[DD-RSH-CAM] monoclinic C₈H₈BrNO₂ (P2₁), at 2 GPa: calculated Eg (direct) = 5.047 eV
[LAK] tetragonal Ge₂ZrSnO₆ (P4/mmm): electron band mass = 0.33 m₀
[PBEsol+SOC] trigonal U₄ReOsAl₆ (P3̄m1), +4.5% strain along [0001], no Poisson relaxation: net spin moment = 0.59 μB/atom
[PET-OMAD-S+D3(BJ) (machine-learned potential)] Cs5AuCl4 (C2/m): G_Hill = 6.46 GPa, Young's modulus (Voigt–Reuss–Hill average) = 17.06 GPa, Poisson's ratio (Voigt–Reuss–Hill average) = 0.321, longitudinal acoustic velocity (polycrystalline average) = 2.398 km/s, shear sound speed (polycrystalline) = 1.232 km/s, θD from elastic constants = 121.0 K
[PET-MAD-S 1.6 (machine-learned potential)] monoclinic Ag₂Al₂S₃Te (C2): bulk modulus = 56 GPa
[GAM] NbRu4Mo5 (P4/mmm): atomic volume = 15.4 Å³ per atom
[DFT (r2SCAN)] PdSn3 (Pmmn), +0.5% biaxial strain in the (001) plane (remark: doubtful: the k-mesh, or the interpolation on it, may be too coarse): density of states N(E) averaged over approximately EF ± 0.2 eV = 0.444 states/eV per atom
[N12] tetragonal PtNi₈ (I4/mmm), FM spin arrangement: atomic volume = 11.0 Å³ per atom
[TM] monoclinic Mg₂SnZnO₄ (P2/m), at 8 GPa (remark: doubtful: the gap is so narrow that the bands may be inverted): hole effective mass (harmonic mean over directions) = 0.830 m₀
[MACE-MPA-0+D3(BJ) (machine-learned potential)] tetragonal La₂ScAlO₆ (I4/m): wavenumber of the lowest-lying optical phonon at the Brillouin zone centre (negative if imaginary) = -119.2 1/cm
[HISS] monoclinic Co₃RuAg₆Cu₆ (Pm), [100] axis strained uniaxially by +0.5%: calculated E_gap = 0.00 eV
[PET-OMat-S (machine-learned potential)] monoclinic MgCdMo₂O₈ (P2): atomic volume = 12.1 Å³ per atom
[mBEEF] CrHgO2 (R-3m), spins up-up-down-down: net spin moment = 0.00 μB/atom
[rev-vdW-DF2] orthorhombic carbon tetrabromide (CBr₄) (Cmc2₁): electron band mass = 1.80 m₀
[DFT (PBEsol)] rhombohedral BaGa₂HfO₆ (R3̄): static dielectric constant = 18.1
[hybrid DFT (HSE06)] Ti2Zn3Al3 (Pmmm): calculated E_gap = 0.00 eV
[DFT (r2SCAN)] monoclinic Cu₂PbGeS₂Se₂ (C2): electron band mass = 1.12 m₀
[DFT (r2SCAN)] tetragonal LiMg₂AlSe₄ (I4̄) (remark: doubtful): hole effective mass (harmonic mean over directions) = 0.672 m₀
[HSE06+D3] trigonal InSiTe₃ (P3̄1m): atomic volume = 31.4 Å³ per atom
[DFT (PBEsol)] Cs5CoSO2 (P4/mmm): wavenumber of the lowest-lying optical phonon at the Brillouin zone centre (negative if imaginary) = 10.88 1/cm
[DFT (r2SCAN)] AgNa2VSe4 (I-42m): hole effective mass (harmonic mean over directions) = 0.717 m₀
[r²SCAN+D4] tetragonal CsO₄Cl (P4₂/nmc) (remark: doubtful: it includes the strain energy of another functional's geometry): formation energy = -0.79 eV per atom [observed: CsO4Cl (Pnma): formation enthalpy -443.1 kJ/mol (298.15 K, evaluated thermochemical table)]
[DFT (r2SCAN)] Hf5Au3 (P4/mmm): density of states N(E) averaged over approximately EF ± 0.2 eV = 0.634 states/eV per atom
[hybrid DFT (HSE06)] Be4ZnSe5 (I-4m2) (remark: doubtful): electron band mass = 0.39 m₀